First-principles data

According to r2SCAN meta-GGA, Ba3TaTi2O9 (space group P4/mmm) (at 9 GPa) has a volume of 12.6 Å^3/atom.

According to r2SCAN meta-GGA, C<sub>2</sub>WZr (space group P-6m2) (ε<sub>biax</sub> = +2% in the (0001) plane) has a volume of 12.1 Å^3/atom.

According to PET-OMat-S (machine-learned potential), FeRuSe<sub>2</sub>Te<sub>2</sub> (space group P2/m) (ε<sub>biax</sub> = +1% in the (100) plane) has a volume of 20.3 Å^3/atom.

According to MACE-MPA-0 (machine-learned potential), Co<sub>6</sub>Ge<sub>6</sub>Sc (space group P6/mmm) has a volume of 13.3 Å^3/atom.

At the MACE-MPA-0 (machine-learned potential) level, Si<sub>3</sub>Sn (space group P-4m2) (ε<sub>biax</sub> = -0.8% in the (001) plane) shows a volume of 23.8 Å^3/atom.

At the DFT (PBEsol) level, GaInP<sub>2</sub> (space group P3m1) shows a volume of 22.7 Å^3/atom.

According to SevenNet-l3i5 (machine-learned potential), MoO<sub>6</sub>W (space group Cmm2) (uniaxial strain ∥ [010]: +1.5%) has a volume of 14.6 Å^3/atom.

At the DFT (PBEsol) level, tetragonal PTO shows a volume of 12.6 Å^3/atom. Experimentally, it has a volume of 12.67 Å³/atom (158 K, diffraction).